PET-OMATPES (a learned potential that was trained on r²SCAN), at its own relaxed structure and not DFT's gives delta-AuSn in P6<sub>3</sub>/mmc, No. 194 a volume per atom of 23 Å³/atom. When it is measured, the volume is 22.35 Å³/atom (diffraction).

r²SCAN+D3 gives YSi2 in P6/mmm a volume per atom of 19 Å³/atom. Measurements on it find a volume of 17.53 Å³/atom (diffraction).

r²SCAN+rVV10 gives rock salt BaS a volume per atom of 33 Å³/atom. When it is measured, the volume is 32.58 Å³/atom (diffraction).

HSE06 hybrid DFT gives Tl3CuNb2Se12 in P21/c (remark: it relaxed far from the starting structure) a volume per atom of 29 Å³/atom. In experiments on it, the volume is 26.09 Å³/atom (175 K, diffraction).

vdW-DF3-opt2 gives orthorhombic CuSe<sub>3</sub>Br in Pmna, No. 53 a volume per atom of 25 Å³/atom. In experiments on CuSe3Br (Pmna), the volume is 24.80 Å³/atom (diffraction).

r²SCAN0 predicts that cristobalite-like BPO<sub>4</sub> has a volume per atom of 10 Å³/atom. As measured, it has a volume of 10.38 Å³/atom (diffraction).

DFT (PBEsol) gives orthorhombic Pd(IO<sub>3</sub>)<sub>2</sub> in Pbca, No. 61 a volume per atom of 14 Å³/atom. When it is measured, the volume is 14.76 Å³/atom (293 K, diffraction).

HSEsol gives hexagonal InGaO3 in P63/mmc a volume per atom of 11 Å³/atom. In the lab, it shows a volume of 11.42 Å³/atom (diffraction).

MS2 gives gamma-CuTi-type ZrAg a volume per atom of 20 Å³/atom. Experiment gives ZrAg (P4/nmm) a volume of 19.85 Å³/atom (diffraction).

PBE+D3 predicts that monoclinic Ba(IO<sub>3</sub>)<sub>2</sub>·H<sub>2</sub>O in C2/c, No. 15 has a volume per atom of 15 Å³/atom. As measured, it has a volume of 14.91 Å³/atom (diffraction).

B3LYP predicts that W has a volume per atom of 16 Å³/atom. In the lab, it shows a volume of 15.85 Å³/atom (298 K, diffraction).

optB88-vdW predicts that cementite (Fe<sub>3</sub>C) in Pnma, No. 62 has a volume per atom of 9 Å³/atom. Experimentally, it has a volume of 9.67 Å³/atom (80 K, diffraction).

vdW-DF3-opt2 gives paramelaconite (Cu<sub>4</sub>O<sub>3</sub>) a volume per atom of 12 Å³/atom. As measured, it has a volume of 12.09 Å³/atom (diffraction).

PBE0 gives tetragonal Li<sub>2</sub>PbGeS<sub>4</sub> in I-42m, No. 121 a volume per atom of 21 Å³/atom.

HSEsol gives hexagonal YAlO3 in P63/mmc a volume per atom of 11 Å³/atom. Measurements on it find a volume of 12.34 Å³/atom (diffraction).

HSE06+D3 predicts that ferroselite (FeSe<sub>2</sub>) has a volume per atom of 16 Å³/atom. When it is measured, the volume is 16.48 Å³/atom (50 K, diffraction).

MACE-MPA-0 (a learned potential that was trained on PBE), at its own relaxed structure and not DFT's gives NaCl-type RbH a volume per atom of 27 Å³/atom. In the lab, RbH (Fm-3m) shows a volume of 27.50 Å³/atom (diffraction).

DFT-LDA predicts that O'3-NaNiO2 in C2/m has a volume per atom of 9 Å³/atom. Experimentally, it has a volume of 9.98 Å³/atom (diffraction).

revPBE gives CdIn2S4 in Fd-3m a volume per atom of 24 Å³/atom. When CdIn2S4 (Fd-3m) is measured, the volume is 22.48 Å³/atom (diffraction).

MS2 gives monoclinic BiCdO<sub>2</sub>Cl in P2<sub>1</sub>/m, No. 11 a volume per atom of 19 Å³/atom. Experimentally, BiCdO2Cl (P21/m) has a volume of 18.65 Å³/atom (293 K, diffraction).

vdW-DF3-opt2 gives L10 FePt in P4/mmm a volume per atom of 14 Å³/atom. When FePt (P4/mmm) is measured, the volume is 13.70 Å³/atom (diffraction).

B3LYP gives orthorhombic MoBr<sub>3</sub> in Pmmn, No. 59 (remark: it relaxed far from the starting structure) a volume per atom of 89 Å³/atom. In the lab, MoBr3 (Pmmn) shows a volume of 28.53 Å³/atom (diffraction).

rev-vdW-DF2 predicts that rhombohedral AgAsSe<sub>2</sub> in R-3m, No. 166 has a volume per atom of 21 Å³/atom. In experiments on AgAsSe2 (R-3m), the volume is 22.54 Å³/atom (diffraction).

LAK gives phenacite (Be<sub>2</sub>SiO<sub>4</sub>) a volume per atom of 9 Å³/atom. Experiment gives it a volume of 8.85 Å³/atom (diffraction).

r²SCAN+D3 predicts that Tl4Ta2S11 in P-1 has a volume per atom of 26 Å³/atom. When Tl4Ta2S11 (P-1) is measured, the volume is 25.74 Å³/atom (diffraction).

DFT-LDA gives Zr<sub>2</sub>SnC MAX phase a volume per atom of 17 Å³/atom.

HSEsol predicts that monoclinic WO<sub>3</sub> in P2<sub>1</sub>/c, No. 14 has a volume per atom of 13 Å³/atom. Experiment gives it a volume of 13.22 Å³/atom (diffraction).

RPBE gives FeSi2 in Cmce a volume per atom of 13 Å³/atom. Experimentally, it has a volume of 12.54 Å³/atom (diffraction).

revPBE+D3 gives A15 Ti<sub>3</sub>Ir a volume per atom of 15 Å³/atom. When Ti3Ir (Pm-3n) is measured, the volume is 15.71 Å³/atom (diffraction).

revPBE+D3 predicts that orthorhombic Cs<sub>4</sub>Ge(P<sub>2</sub>Se<sub>6</sub>)<sub>2</sub> in Pca2<sub>1</sub>, No. 29 has a volume per atom of 31 Å³/atom. In the lab, it shows a volume of 32.01 Å³/atom (293 K, diffraction).

optB86b-vdW predicts that CuAl2-type Zr<sub>2</sub>Ni has a volume per atom of 18 Å³/atom. Experimentally, Zr2Ni (I4/mcm) has a volume of 18.47 Å³/atom (diffraction).

revTPSS gives NiWO4 in P2/c a volume per atom of 11 Å³/atom. In experiments on it, the volume is 10.65 Å³/atom (diffraction).